Compound	Symmetry	System	Method	Remark	Poisson's ratio (Hill average)	Longitudinal speed of sound in a polycrystal [km/s]	Transverse speed of sound in a polycrystal [km/s]	Elastic Debye temperature [K]	lab value
FeCoRuGe	#216	superlattice period 1 + 1	PBEsol	-	0.341	5.858	2.879	418.0	-
HfAuGa	#216	-	PET-MAD-S 1.6 (machine-learned potential)	-	0.383	3.756	1.636	202.6	-
cubic perovskite CaNbO3	Pm-3m	-	MACE-MPA-0 (machine-learned potential)	-	0.346	7.824	3.801	538.4	-
PtMg3	Pm-3m	-	EAM (force field)	-	0.333	4.019	2.014	248.0	-
PtIn2	Fm-3m	-	HSE06	-	0.361	3.721	1.736	208.0	-
Ta2MoFe	P4/mmm	-	LDA	-	0.348	5.064	2.444	333.4	-
B1 TaC	-	-	HSE06	-	0.216	6.845	4.119	609.6	Poisson's ratio 0.25, Debye temperature 459 K (NaCl type, 298 K, diffraction, X-ray Debye-Waller factors)
TiFeIrAl	#216	-	PET-OMat-S (machine-learned potential)	-	0.262	5.977	3.393	473.3	-
NbVFe	#123	superlattice period 1 + 1	r2SCAN	doubtful	0.292	5.861	3.177	432.9	-
B1 ScN	-	-	vdW-DF-cx	-	0.184	9.947	6.188	906.3	Debye temperature 721 K
cubic ZrC	-	-	r2SCAN	-	0.202	8.372	5.116	714.0	Poisson's ratio 0.2, longitudinal speed of sound 8.24 km/s (298 K), Debye temperature 587 K (diffraction)